Computed values

1. DyGa3 (space group R-3m): r2SCAN average volume per atom 18.9 Å^3/atom; vs measured: DyGa3 (Pm-3m): volume 19.48 Å³/atom (diffraction)